Computed values

According to HSE06 (partly with r2SCAN force constants) + T-matrix and Boltzmann transport, the point defect B_C in zinc-blende silicon carbide (defect charge -1, conc. 1E20 cm-3, temp. 300 K, relaxation-time approx., w/o free-carrier scattering) (remark: the same calculation in r2SCAN missed its lab check on dopants that give free carriers; the defect's scattering is probably a little low; the change in the bonds probably reaches beyond the atoms calculated) has a frequency below which phonons contribute 50% of κL of 5.1 THz and a mean free path below which phonons carry 50% of the heat of 700 nm.
According to HSE06 hybrid DFT, Zr on Sn's site in rutile SnO2 in P42/mnm (remark: a further charge may be stable) has a sole stable charge state of 0.00 e.
According to HSE06 on r2SCAN geometries, a Ga atom (bonded to 4 O; 3.19 Å from the defect) at interstitial H (charge -1; as a hydroxyl; nearest metals Zn at 2.3 Å, Ga at 2.5 Å, Zn at 2.8 Å, Ga at 2.9 Å and Ga at 3.2 Å) in amorphous InGaZnO4 (remark: such values missed their lab check; a learned potential made the glass; it may ionize in a larger cell; metals trap two of the electrons, and in HSE06 such forms are almost never as stable as charge +1; includes a lasting rearrangement of the glass) has a ⁷¹Ga quadrupolar coupling constant C_Q of -15.4 MHz.
At the HSE06 hybrid DFT level, Sn on Se's site in gamma-InSe in R3m (on the 3a site with 3 In neighbours at a mean 2.65 Å) shows a charge-state transition level (0/-1) referenced to the VBM of 0.75 eV and a charge-state transition level (0/-1) under the CBM of 0.41 eV.
According to ωB97M-V//ωB97X-D3(BJ), gaseous FeOBr2⁺ (rearranged, cation of: dibromooxoiron) has a spin multiplicity of the lowest electronic state of 6.
Measurements on Pd5CdSe (P4/mmm) find a = 4.006, c = 7.005 Å (powder XRD). At the r2SCAN meta-GGA level, Pd5CdSe in P4/mmm shows an a-axis length of 4.028 angstrom and a length of lattice vector c of 7.074 angstrom.
At the ωB97M(2)//PBE0-D3(BJ) level, the gas-phase reaction HfCp2(NMe2)2 → HfCp2H(NMe2) + MeN=CH2 (remark: not checked against measurements) shows a one-step activation enthalpy at 298 K of 216.1 kJ mol⁻¹.
According to r2SCAN+rVV10, a single layer of 2H-MoS2 in vacuum with two adjacent sulfur atoms missing from the same plane has a q at EF = E_VBM + Eg/2 of 0.00 e.
According to r2SCAN meta-GGA, P at the (10-13)[1-210] symmetric tilt grain boundary in hcp Ru (replacing Ru, 2.25 solute atoms per nm²) has a nearest-neighbor P-Ru distance (shortest) of 2.36 angstrom, a Bader charge on the phosphorus solute of -0.26 e and an increase in normal expansion over the pure, solute-free grain boundary of -0.06 angstrom.
According to r2SCAN+rVV10//rev-vdW-DF2, AlHCl adsorbed on Al/Ni-terminated NiAl(110) (remark: the same calculation in rev-vdW-DF2 missed its lab check) has a formation energy using bulk aluminum and the gas-phase HCl molecule as references of -2.35 eV.
According to rev-vdW-DF2, SOCl2 on an initially clean (100) surface of TiN (adsorbed without dissociation, 0.86/nm²) (remark: partly dissociated, with a bond stretched by over 18%; at best metastable, as a reacted form is lower in r2SCAN+rVV10) has a minimum O-Ti distance between adsorbate O and surface Ti of 1.97 angstrom.
At the ωB97M-V//r2SCAN+rVV10 level, the reaction Al* + Hacnac(g) → Al(acnac)* + H* (on O) (acnac = 4-iminopent-2-en-2-olate) at a top Al atom (originally bonded to 3 O) on bare (0001) surface of α-Al2O3 (lateral cell area of 1.37 nm²) (remark: not checked against measurements) shows an energy change on ligand uptake of -3.13 eV.